Calculated properties

monoclinic Mg4Zn3O7 (space group C2/m), fluorine dopant on an oxygen site (F(O)) (site 4 of 4), substituted fraction x = 1/21 by GGA-PBE -> unit-cell parameter a 9.725 Å, b lattice parameter 4.314 Å, c-axis lattice parameter 6.779 Å, doped-site bond distance d_avg, averaged over the 6 nearest neighbours 2.284 Å, change in cell volume per atom 2.266 %
trigonal HfSSe (space group P3m1), vanadium dopant on a hafnium site, substituted fraction x = 1/9 by PBE+D3(BJ) -> unit-cell parameter a 3.615 Å, c-axis lattice parameter 5.912 Å, doped-site bond distance d_avg, averaged over the 6 nearest neighbours 2.493 Å, change in cell volume per atom -2.515 %
rhombohedral ordered Ge0.125Si0.875 (space group R3), -1.5% biaxial strain in the (0001) plane ({111} of the parent cubic lattice) by GGA-PBEsol -> unit-cell parameter a 9.270 Å, c-axis lattice parameter 5.802 Å
orthorhombic Sc2InN3 (space group Immm), oxygen dopant on a nitrogen site (O(N)) (site 1 of 2), +2.4% (001) biaxial strain ({110} of the parent cubic lattice), 1 out of 15 replaced by GGA-PBEsol -> unit-cell parameter a 3.297 Å, b lattice parameter 4.648 Å, c-axis lattice parameter 9.476 Å, doped-site bond distance d_avg, averaged over the 6 nearest neighbours 2.356 Å, change in cell volume per atom 0.180 %
WMoAl10 (space group P312) by GGA-PBEsol -> unit-cell parameter a 4.878 Å, c-axis lattice parameter 8.830 Å
cubic LaB6 (space group Pm-3m), zirconium dopant on a lanthanum site (Zr(La)), substituted fraction x = 1/4 by r2SCAN meta-GGA -> unit-cell parameter a 4.140 Å, doped-site bond distance d_avg, averaged over the 24 nearest neighbours 3.092 Å, change in cell volume per atom -0.942 %
Sb2Se3 (space group Pnma) by PBE+D3(BJ) -> unit-cell parameter a 11.68 Å, b lattice parameter 3.990 Å, c-axis lattice parameter 11.31 Å [measured: a = 11.788, b = 3.979, c = 11.635 Å (300 K, powder XRD, on the paper's own axes)]
rhombohedral Cu5Zn2 (space group R-3m), manganese dopant on a zinc site (Mn(Zn)), 12.5% Mn-doped by GGA-PBE -> unit-cell parameter a 2.625 Å, c-axis lattice parameter 44.24 Å, doped-site bond distance d_avg, averaged over the 12 nearest neighbours 2.622 Å, change in cell volume per atom -0.144 %